First-principles data

[SevenNet-0 (machine-learned potential)] Ni4Nb (space group I4/m) (remark: without LO-TO splitting): highest optical phonon frequency at Γ = 240 cm⁻¹
[CHGNet 0.3.0+D3(BJ) (machine-learned potential)] diantimony tritelluride (Sb2Te3) (space group P-3m1), +2% uniaxial strain along [1-100]: average volume per atom = 31.5 A^3/atom [measured: unstrained Sb2Te3 (R-3m): volume 31.24 Å³/atom (diffraction)]
[DFT-r2SCAN] MnPt2Ni3 (space group Pmmm): total magnetic moment per atom = 1.10 μB/atom
[DFT-PBEsol] Na3InCl6 (space group R-3): volumetric mass density = 2.632 g cm⁻³, ⟨dNN⟩ = 2.594 Å, length of lattice vector a = 7.007 Å, lattice parameter c = 17.65 Å, average of the 6 shortest interatomic distances from the In site = 2.521 Å
[DFT-HSE06] AgCrZr2 (space group P4/mmm): DOS within ~0.2 eV of EF = 0.629 states/eV per atom, Fermi-surface average of vF = 5.391 10⁵ m/s
[HSE06+D3] carbon dioxide (CO2) (space group Pnma): b-axis length = 5.291 Å, lattice parameter c = 3.783 Å, volumetric mass density = 1.590 g cm⁻³, ⟨dNN⟩ = 1.162 Å [measured: CO2 (solid, Pa-3): density 1.56 g/cm³ (solid)]
[DFT-r2SCAN] Co3Sc6AsP2 (space group C2), at 5 GPa: length of lattice vector a = 8.318 Å, b-axis length = 9.670 Å, lattice parameter c = 5.164 Å, volumetric mass density = 5.024 g cm⁻³, ⟨dNN⟩ = 2.494 Å, minimum first-shell coordination distance d_min of Sc = 2.606 Å
[DFT-HSE06] MgY2Se4 (space group I-4): B0 = 20 GPa
[DFT-r2SCAN] Cd7ZnSeTe7 (space group R3m), +1% biaxial strain in the (0001) plane: length of lattice vector a = 4.605 Å, lattice parameter c = 88.86 Å, volumetric mass density = 5.571 g cm⁻³, ⟨dNN⟩ = 2.778 Å, minimum first-shell coordination distance d_min of Zn = 2.652 Å, longest Zn bond length in the first coordination shell = 2.761 Å
[MS0] Al2Cu4NbTi (space group P4/mmm) (remark: doubtful): total magnetic moment per atom = 0.14 μB/atom
[HISS] Nb2CrMn3Ru6 (space group C2/m): total magnetic moment per atom = 1.15 μB/atom
[DFT-PBEsol] InFe2Ti (space group P4/mmm): average volume per atom = 13.5 A^3/atom